| formula | space group | system | functional | remark | result | experiment |
|---|---|---|---|---|---|---|
| Co1 Ir1 | R3̄m, No. 166 | +1.2% uniaxial strain along [11-20] | DFT (LDA) | - | unit-cell parameter c 12.30 Å; mass density 17.08 g/cm3; mean nearest-neighbour (NN) spacing 2.547 Å; shortest bond length from Ir to its first coordination sphere 2.547 Å; distance from Ir to its farthest first-shell neighbor 2.643 Å; strain averaged over the two transverse directions -0.288 % | - |
| Al1 Ga5 N6 | R3, No. 146 | -0.8% uniaxial strain along [0001] | GFN1-xTB (tight binding) | - | mean atomic volume 13 Å^3/atom | - |
| As2 Cd1 O6 | P3̄1m, No. 162 | - | DFT (LDA) | - | mean atomic volume 11 Å^3/atom | volume = 10.91 Å³/atom (293 K, diffraction) |
| cubic NaMgF₃ | - | - | DFT-PBEsol | - | formation energy from the elements -3.2 eV atom⁻¹ | NaMgF3 (Pnma): formation enthalpy = -1716 kJ/mol (298 K) |
| Ag3 P1 S4 | Pmn2₁, No. 31 | +3.6% biaxial strain in the (001) plane, other dimensions held | DFT-r2SCAN | - | theoretical direct gap E_g,dir 1.348 eV | unstrained Ag3 P1 S4 (Pmn21): band gap = 2.43 eV (powder, diffuse reflectance) |
| Pt2Ni2GeSi3 | Pm | +1.5% uniaxial strain along [010] | DFT-PBE | - | theoretical band-gap energy 0.0 eV | - |
| filled skutterudite EuOs₄Sb₁₂ | - | - | DFT-r2SCAN | - | formation energy from the elements -0.2 eV atom⁻¹ | - |
| coesite (SiO₂) | - | -1.5% biaxial strain in the (001) plane | DFT-PBEsol | - | theoretical band-gap energy 5.7 eV | unstrained SiO2 (amorphous): band gap = 8.8 eV (photoconductivity threshold taken as the gap) |
| Y2InN3 | P-3m1 | - | DFT (LDA) | - | formation energy from the elements -1.4 eV atom⁻¹ | - |
| K5AgSe3 | P-62m | +1.5% biaxial strain in the (0001) plane, other dimensions held | HSE06@PBE | - | theoretical band-gap energy 1.9 eV | - |
| BaCaHf2O6 | P4/mmm | - | MACE-MPA-0 (machine-learned potential) | - | elastic stiffness coefficient c44 66.03 GPa; Poisson's ratio (Voigt–Reuss–Hill average) 0.275; isotropic aggregate V_P 6.185 km s⁻¹; v_t (polycrystal) 3.444 km s⁻¹; Debye characteristic temperature from elastic data 470.2 K | - |
| In1 N2 Sc1 | P4/mmm, No. 123 | +1% uniaxial strain along [110], other dimensions held | GW (G₀W₀@PBE) | - | theoretical direct gap E_g,dir 1.125 eV | - |
| Ca1 F2 | P4₂/mnm, No. 136 | - | PBE+D3(BJ) | doubtful: it includes the strain energy of another functional's geometry | energy per atom referenced to the Pnma structure 22.95 meV/atom | - |
| Mg3SbBi | P3m1 | +1.6% biaxial strain in the (0001) plane | DFT-r2SCAN | - | strain-induced change in total energy 4.302 meV/atom; ⟨σ_∥⟩ (tension positive) 1.544 GPa | - |
| Ta1 W3 | P2/m, No. 10 | - | EAM (force field) | - | lowest Γ-point phonon frequency excluding acoustic modes (imaginary reported as negative) 105.4 cm⁻¹ | - |
| Mo3InTe3 | P63/m | -3% biaxial strain in the (0001) plane | DFT (LDA) | - | strain-induced change in total energy 9.293 meV/atom; ⟨σ_∥⟩ (tension positive) -2.130 GPa | - |